BiZnCaSb (I4/mmm, #139), (100) biaxial strain, ε = +0.5% | DFT-LDA | DOS within ~0.2 eV of EF 0.167 states/eV per atom
FeMn₅ (Amm2, #38) | SevenNet-0 (machine-learned potential) | mean atomic volume 10.8 Å³/atom
ZnRh₃Ca₂ (R3̄m, #166) | PET-MAD-S 1.6 (machine-learned potential) | mean atomic volume 17.6 Å³/atom
PbH₄O₂Br₂ (C2/m, #12) | DFT (PBEsol) | enthalpy of formation -1.05 eV/atom
InAlCl6 (C2), +0.5% uniaxial strain along [100] | HSE06+D3 | largest Al–ligand distance in the first coordination shell 2.333 Å | mean strain normal to the load axis -0.126 %
Ta2SiSeTe (P3m1) | rev-vdW-DF2 | DOS within ~0.2 eV of EF 0.268 states/eV per atom | GH 32.27 GPa | aggregate Young's modulus Y (VRH) 80.64 GPa | elastic stiffness constant C11 144.3 GPa | elastic stiffness constant C12 34.65 GPa | elastic stiffness constant C13 23.62 GPa
HgCu₂SiS₃Se (Cm, #8) | MACE-MPA-0 (machine-learned potential) | GH 22.81 GPa | aggregate Young's modulus Y (VRH) 61.30 GPa | Poisson's ratio (Voigt–Reuss–Hill average) 0.344 | polycrystalline P-wave velocity 4.237 km/s | transverse acoustic velocity vT in polycrystalline form 2.068 km/s | Debye temperature from elastic constants 252.1 K
GdIn2 (P6/mmm) | hybrid DFT (HSE06) | DOS within ~0.2 eV of EF 0.360 states/eV per atom | spin polarization ratio near the Fermi energy -28.87 % | maximum atom-resolved spin moment 6.981 Bohr magnetons
Cd₂Ag₃CuGe₂S₂Te₆ (P1, #1), P = 4 GPa | DFT (r2SCAN) | calculated band gap 0.54 eV
AlIn₂N₂Sb (P3m1, #156) | sX-LDA | calculated band gap 0.00 eV
DyBaO₆I (P312, #149) | SevenNet-0 (machine-learned potential) | elastic stiffness constant C44 29.20 GPa | Poisson's ratio (Voigt–Reuss–Hill average) 0.311 | polycrystalline P-wave velocity 4.462 km/s | transverse acoustic velocity vT in polycrystalline form 2.335 km/s | Debye temperature from elastic constants 300.4 K
Ni₂Pd₅Fe₂Si (P4/mmm, #123) | DFT (PBEsol) | density 10.02 g/cm³ | avg. NN distance rNN 2.574 Å | a 2.731 Å | cell parameter along the c axis 17.53 Å | mean Pd-site bond distance (CN = 12) 2.650 Å
V3NiN (Pm-3m) | DFT-LDA | enthalpy of formation -0.69 eV/atom
Sn₂InAu₉ (P6̄m2, #187) | DFT (PBEsol) | mean atomic volume 20.5 Å³/atom
Hg6SSeTe4 (P3m1) | MACE-MPA-0 (machine-learned potential) | elastic stiffness constant C44 11.29 GPa | Poisson's ratio (Voigt–Reuss–Hill average) 0.337 | polycrystalline P-wave velocity 2.708 km/s | transverse acoustic velocity vT in polycrystalline form 1.343 km/s | Debye temperature from elastic constants 138.0 K
W₄Nb₂TaNi (C2/m, #12), (001) biaxial strain, ε = -2% | DFT (r2SCAN) | a 5.402 Å | lattice parameter b 8.842 Å | cell parameter along the c axis 5.582 Å | density 15.31 g/cm³ | avg. NN distance rNN 2.701 Å | smallest first-neighbour distance of tantalum 2.701 Å
Fe4Sb4Se3S (P1) | MS2 | calculated band gap 0.71 eV
AlGa₂Sb₂P (Imm2, #44) | DFT (r2SCAN) | enthalpy of formation -0.33 eV/atom
Ir₃B₂ (Imma, #74), under uniaxial strain of -0.5% in the [001] direction | BEEF-vdW | calculated band gap 0.00 eV
Au3PSSe3 (Cm) | PET-OMAD-S (machine-learned potential) | enthalpy of formation 0.05 eV/atom
Ag₂As₂S₇ (C2/m, #12) | DFT (PBEsol) | DOS within ~0.4 eV of EF 0.615 states/eV per atom
Zr₂O (P3̄m1, #164) | hybrid DFT (HSE06) | enthalpy of formation -1.87 eV/atom
CClN (I4mm, #107), P = 1.5 GPa | r2SCAN+rVV10 | mean atomic volume 19.8 Å³/atom; vs measured: CClN (Pmmn) at ambient pressure: volume = 21.63 Å³/atom (diffraction)
AlInPAs (I4₁md, #109) | MS-PBEl | reflectance R at λ = 589 nm 47.52 % | RI at 589 nm 4.449 | k at 589 nm 2.054 | RI at 193 nm 1.173 | k at 193 nm 2.636
C₁₄N₂H₆SeS (P1, #1) | DD-RSH-CAM | calculated band gap 2.60 eV
cesium hexabromobismuthate(III) (Fm3̄m, #225) | DFT-LDA (remark: doubtful: it includes the strain energy of another functional's geometry) | enthalpy of formation -1.58 eV/atom
Ru₂LuBP (Cmcm, #63) | MACE-MPA-0 (machine-learned potential) | lowest ω_opt(Γ) (< 0 if imaginary) 69.31 cm-1
Sn3HfO8 (C222) | DFT (r2SCAN) | mean atomic volume 13.7 Å³/atom
Co₄VTi₃ (P4/mmm, #123) | optPBE-vdW | total magnetic moment per atom 0.57 Bohr magnetons per atom
CaAsP (Pna2₁, #33) | DD-RSH-CAM | calculated band gap 1.85 eV
Pt4PdNi7 (P-1) | DFT (r2SCAN) | DOS within ~0.4 eV of EF 1.097 states/eV per atom | spin polarization ratio near the Fermi energy -67.18 % | maximum atom-resolved spin moment 0.885 Bohr magnetons
ZrCr2MnO8 (Cm) | DFT (r2SCAN) | enthalpy of formation -2.37 eV/atom